Calculated properties

Calculations on AgMg2AlTe4 (I-42m, no. 121) (at a pressure of 1.5 GPa) with r2SCAN yield a computed band gap of 2.44 eV.
Calculations on LiLuPdSn (F-43m, no. 216) (in the unit cell of LiLuNiSn) with SG4 yield a lowest optical phonon at the zone centre (negative if imaginary) of 161.2 cm⁻¹.
In experiments on Mg0.5Zn0.5O (alloy), the band gap is 4.5 eV (film). With SCAN, we obtain for MgZnO2 (P-4m2, no. 115) (biaxial ε_∥ = -1%, (001) plane) a computed band gap of 2.16 eV.
Calculations on IrAgZn4Si2 (P-6m2, no. 187) with PBEsol yield a density of states within about 0.2 eV of the Fermi level of 0.294 states/eV per atom.
With r2SCAN+D3(BJ)-ATM, we obtain for K5AgO2Po (P4/mmm, no. 123) (remark: doubtful) a mean electron mass of 1.07 m_e.
Calculations on AlBN2 (P3m1, no. 156) with EV93 yield a computed smallest direct gap of 5.229 eV.
Calculations on ZrTiBSe (P-6m2, no. 187) with MACE-MPA-0 (machine-learned potential) yield a bulk modulus of 145 GPa.
In experiments on BaSnO3 (Pm-3m), the volume is 13.87 Å³/atom (diffraction). With MACE-MPA-0 (machine-learned potential), we obtain for barium stannate (R-3, no. 148) a volume of 16.9 Å³/atom.
When unstrained ZnTe (P63mc) is measured, the volume is 27.59 Å³/atom (diffraction). With PBEsol, we obtain for wurtzite zinc telluride (P63mc, no. 186) (biaxial ε_∥ = -1.2%, (10-10) plane) a volume of 27.5 Å³/atom.
With GW (G0W0@PBEsol), we obtain for InGaBP3 (P3m1, no. 156) (-3% [0001] uniaxial strain, lateral dimensions fixed) a computed smallest direct gap of 0.680 eV.
With rVV10, we obtain for TiSnS2Se2 (P1) (remark: doubtful: it relaxed to a cell whose proportions differ from the given one's by over 8%) a computed band gap of 0.00 eV.
Measurements on Na2O (Fm-3m) find a = 5.56 Å (cF12) and a density of 2.39 g/cm³ (298 K). With PBEsol, we obtain for antifluorite sodium oxide a lattice constant a of 5.540 Å, a density of 2.421 g/cm³, a mean distance to the nearest neighbour of 2.399 Å and a mean distance from Na to its 4 nearest neighbours of 2.399 Å.